Simulation summary

DD-PBE0 predicts that beta-TaNO has a calculated smallest direct gap of 3.175 eV. As measured, it has a smallest direct gap of 2.67 eV (powder, optical).